First-principles data

PbSn4MgSe6 (space group P2/m, monoclinic) was studied in optB88-vdW, where its enthalpy of formation equals -0.7 eV/atom.
Pb3Be3S2Se4 (space group Cm, monoclinic) (uniaxially strained by +0.75% along [010]) was studied in PBEsol+D3(BJ), where its total energy per atom referenced to zero strain equals 0.253 meV/atom and its uniaxial stress σ (positive in tension) equals 0.490 GPa.
Within DFT (r2SCAN), Co2Ag2CuRh (space group C2/m, monoclinic) is found to have a net magnetic moment μ of 0.8 Bohr magnetons per atom.
ZrSiO4 (space group Pmmm) was studied in DFT (r2SCAN), where its enthalpy of formation equals -3.0 eV/atom. Experimentally, ZrSiO4 (zircon, I41/amd) has a formation enthalpy of -2035.5 kJ/mol, or -3.5161 eV/atom (298 K, drop solution calorimetry).
Within SCAN+rVV10, CaCu6As2 (space group P4/mmm) (+3.38% shear strain between [110] and [001]) is found to have a theoretical energy gap of 0.0 eV.
Within DFT (PBEsol), Ag3PS4 (space group Pmn2_1, orthorhombic) (uniaxially strained by -2.4% along [010]) is found to have a volume of 21 A^3/atom. Experimentally, unstrained Ag3PS4 (Pmn21) has a volume of 21.32 Å³/atom (diffraction).
CuAu-type NbIr (uniaxial strain ∥ [001]: +2%, transverse dimensions constant) was studied in DFT (r2SCAN) (remark: doubtful: two programs disagree under PBEsol), where its 589 nm refractive index equals 4.582.
RbFeCl3 (space group Pm-3m, cubic) was studied in DFT (r2SCAN), where its largest local spin magnetic moment μ_spin equals 3.526 Bohr magnetons. In the lab, RbFeCl3 (P63/mmc) shows an ordered moment of 2 μB (for Fe, 1.6 K, neutron powder diffraction).
Within DFT (r2SCAN), MgGeAl2In2O8 (space group Cm) is found to have an enthalpy of formation of -2.3 eV/atom.
Within PET-OMat-S (machine-learned potential), Co3Pt2Pd5 (space group P4/mmm, tetragonal) is found to have a Voigt–Reuss–Hill shear modulus of 73.56 GPa, a Young's modulus E in the Hill approximation of 191.9 GPa, a stiffness matrix element C11 of 300.2 GPa, a stiffness matrix element C12 of 78.00 GPa, a stiffness matrix element C13 of 126.8 GPa and a stiffness matrix element C33 of 215.1 GPa.
V2CrCo9 (space group P4/mmm, tetragonal) was studied in hybrid DFT (HSE06), where its theoretical energy gap equals 0.0 eV.
Within DFT (PBEsol), VRuGa (space group P6_3/mmc, hexagonal) (remark: without LO-TO splitting) is found to have a highest optical phonon frequency at Γ of 277 1/cm.
Within MACE-MPA-0 (machine-learned potential), Pb2HfNbO6 (space group P4/mmm, tetragonal) is found to have a lowest zone-center optical phonon frequency (negative if imaginary) of -84.53 1/cm.
CrAu3 (space group Pm-3m, cubic) (-2% biaxial strain parallel to (001)) was studied in DFT (PBEsol), where its average DOS within approximately ±0.2 eV of the Fermi level equals 0.437 states/eV per atom, its average Fermi velocity equals 5.209 10⁵ m/s, its spin polarization near the Fermi level equals 5.81 %, its largest local spin magnetic moment μ_spin equals 3.674 Bohr magnetons, its orbital magnetic moment μL of the most magnetic species equals -0.027 Bohr magnetons and its average of the two in-plane principal stresses (tension taken as positive) equals -2.313 GPa.
Within PET-OMat-S (machine-learned potential), In4Al2N3Sb3 (space group P3m1) is found to have a volume of 21 A^3/atom.
C6H8B2Te4 (space group P-1, triclinic) was studied in rVV10, where its lowest zone-center optical phonon frequency (negative if imaginary) equals 26.84 1/cm.
Zn4HgSeTe4 (space group P1, triclinic) (+2.4% biaxial (001) strain at constant perpendicular cell length) was studied in Stillinger-Weber (force field), where its total energy per atom referenced to zero strain equals 12.24 meV/atom and its average of the two in-plane principal stresses (tension taken as positive) equals 2.791 GPa.
YPtSn (space group F-43m, cubic) was studied in DFT-LDA, where its average DOS within approximately ±0.2 eV of the Fermi level equals 1.108 states/eV per atom, its average Fermi velocity equals 2.792 10⁵ m/s, its Voigt–Reuss–Hill shear modulus equals 36.37 GPa, its Young's modulus E in the Hill approximation equals 98.41 GPa, its stiffness matrix element C11 equals 175.7 GPa and its stiffness matrix element C12 equals 79.25 GPa.
Within vdW-DF-C09, AgZn4As3 (space group R-3m, rhombohedral) is found to have an average DOS within approximately ±0.2 eV of the Fermi level of 0.097 states/eV per atom.
SNF3 (space group Pnma, orthorhombic) (at 6 gigapascals) was studied in HSE06+D3, where its theoretical energy gap equals 6.5 eV.
Pd2CdIn5 (space group Amm2, orthorhombic) (at 1 gigapascals) was studied in DFT (PBEsol), where its volume equals 20 A^3/atom.
AlCoAg14 (space group Cmmm) was studied in hybrid DFT (HSE06), where its theoretical energy gap equals 0.0 eV.
BaZrPbO5 (space group C2/c, monoclinic) (+0.5% biaxial strain parallel to (100)) was studied in hybrid DFT (HSE06), where its theoretical minimum direct energy gap equals 2.730 eV, its total energy per atom referenced to zero strain equals 0.387 meV/atom and its average of the two in-plane principal stresses (tension taken as positive) equals 1.056 GPa.
Cd4Se2STe (space group P1, triclinic) (ordered P1 structure with 80% unlike-atom pairs) was studied in DFT (r2SCAN), where its enthalpy of formation equals -0.7 eV/atom.
Within DFT (PBEsol), WCo3 (space group R-3m) is found to have an enthalpy of formation of -0.1 eV/atom.
RhCo (space group Pm-3m, cubic) was studied in vdW-DF-cx, where its net magnetic moment μ equals 1.5 Bohr magnetons per atom.
K3NbO4 (space group I-42m, tetragonal) was studied in SevenNet-l3i5 (machine-learned potential), where its volume equals 22 A^3/atom.
Within DFT (PBEsol), TaW7 (space group I4/mmm) is found to have a volume of 16 A^3/atom.
Within DFT (r2SCAN), Cu2ScAlSe4 (space group I-42m) is found to have a theoretical energy gap of 1.4 eV.
C22H19NOSe (space group P1, triclinic) (at 3 gigapascals) was studied in HSE06+D3(BJ), where its theoretical energy gap equals 2.9 eV.
Hf3S2Se2Te2 (space group P3m1, trigonal) was studied in HSE06+D3(BJ), where its average DOS within approximately ±0.2 eV of the Fermi level equals 0.084 states/eV per atom.
Within GW (G₀W₀@r²SCAN), Ca2MgO3 (space group P-3m1, trigonal) is found to have a theoretical energy gap of 6.7 eV.